monoclinic PbBaO3 (C2/m, monoclinic), on the lattice of SrPbO3 / DFT-PBEsol (remark: without LO-TO splitting) / ω_max(Γ): 619 cm-1
ScBi3As4O16 (P2) / DFT (r2SCAN) / theoretical density: 6.777 g/cm3 / mean nearest-neighbour (NN) spacing: 1.812 Å / a: 4.850 Å / b: 11.88 Å / c-axis lattice parameter: 5.220 Å / conventional unit cell angle β: 90.38 °
LuGeS (P4/nmm, tetragonal) / MACE-MPA-0 (machine-learned potential) / atomic volume: 19.4 Å³/atom
V3Cr2W7 (Immm), +2.4% biaxial strain in the (100) plane / DFT (r2SCAN) / density of states within about 0.4 eV of the Fermi energy: 0.519 states/eV per atom / energy relative to the unstrained structure: 21.63 meV atom⁻¹ / mean in-plane normal stress in the tension-positive convention: 9.426 GPa
InCuAuPd (Pmmm, orthorhombic) / DFT-PBEsol / density of states within about 0.2 eV of the Fermi energy: 0.363 states/eV per atom / average band velocity magnitude at E_F: 7.639 10⁵ m/s / G_VRH: 41.80 GPa / Hill Young's modulus E_H: 115.0 GPa / direction-averaged Drude plasma frequency: 7.021 eV / (ρλ)_avg over directions: 9.983 10⁻¹⁶ Ω m²
ordered Sn0.1Ge0.3Si0.6 (Imm2, orthorhombic) / DFT (LDA) / atomic volume: 21.3 Å³/atom
InB4P4Sb (I-4, tetragonal) / PET-OMat-S (machine-learned potential) / G_VRH: 85.10 GPa / Hill Young's modulus E_H: 205.2 GPa / C11: 214.4 GPa / C12: 56.26 GPa / C13: 74.64 GPa / C33: 205.1 GPa
NiPd2Ta (P4/mmm, tetragonal), -3.6% biaxial strain in the (001) plane / WC / theoretical bandgap energy: 0.00 eV
ZnAgSH (R-3m, rhombohedral) / DFT-PBEsol / minimum optical phonon frequency ω_min at the Γ point (imaginary modes negative): -73.03 cm-1 / orientationally averaged electronic relative permittivity ε_r,∞: 9.380 / long-wavelength index of refraction (isotropic average): 3.063 / birefringence Δn (n_e − n_o): 0.078
AlB4N5 (R3m, rhombohedral) / PET-MAD-S 1.6 (machine-learned potential) / formation enthalpy: -1.17 eV/atom
Ca2CdBr6 (C2/m) / HLE17 / conduction-band effective mass: 0.64 m₀
rock salt AgI / DFT-PBEsol / atomic volume: 26.8 Å³/atom [measured: AgI (P6mm): volume 34.45 Å³/atom (diffraction)]
Mg3BaC4N8 (R-3m, rhombohedral) / DFT-PBEsol (remark: doubtful: the cell and its end members may not have kept one structure) / mixing enthalpy with respect to R-3m MgCN2 and R-3m BaCN2: 99.27 meV atom⁻¹
Sn2GaAgBa (I-4m2, tetragonal) / DFT (LDA) / density of states within about 0.2 eV of the Fermi energy: 0.313 states/eV per atom
Bi2PbCd (I-42d, tetragonal) / DFT (r2SCAN) / density of states within about 0.2 eV of the Fermi energy: 0.165 states/eV per atom
Co5Ni (P4/mmm) / hybrid DFT (HSE06) (remark: doubtful: the run may have ended in a false, metastable or unconverged electronic or spin state) / formation enthalpy: -0.15 eV/atom
In6P3As2Sb (P-4m2, tetragonal) / PET-MAD-S 1.6 (machine-learned potential) / G_VRH: 25.86 GPa / Hill Young's modulus E_H: 67.51 GPa / C11: 97.37 GPa / C12: 28.75 GPa / C13: 46.67 GPa / C33: 80.36 GPa
ScCaS2 (P63/mmc, hexagonal), on the lattice of CaYS2 / LDA+SOC / density of states within about 0.2 eV of the Fermi energy: 0.514 states/eV per atom
Nb2WSi2 (P4/mbm, tetragonal) / PET-MAD-S 1.6 (machine-learned potential) / atomic volume: 15.2 Å³/atom
InGaOs (I4mm, tetragonal) / vdW-DF-cx / theoretical bandgap energy: 0.00 eV
AlGaHf4N2 (P-6m2, hexagonal) / hybrid DFT (HSE06) / formation enthalpy: -1.15 eV/atom
Mo3WN2 (Pmm2), +2% uniaxial strain along [001] / hybrid DFT (HSE06) / theoretical bandgap energy: 0.00 eV
GaCu6Hf (P4/mmm, tetragonal) / PET-OMat-S (machine-learned potential) / C44: 75.16 GPa / Poisson's ratio (Hill): 0.355 / isotropic aggregate V_P: 4.319 km s⁻¹ / polycrystalline transverse sound velocity: 2.049 km s⁻¹ / Debye temperature from elastic wave velocities: 287.5 K
InMn (P6/mmm, hexagonal) / optB86b-vdW / net spin moment: 1.53 μB/atom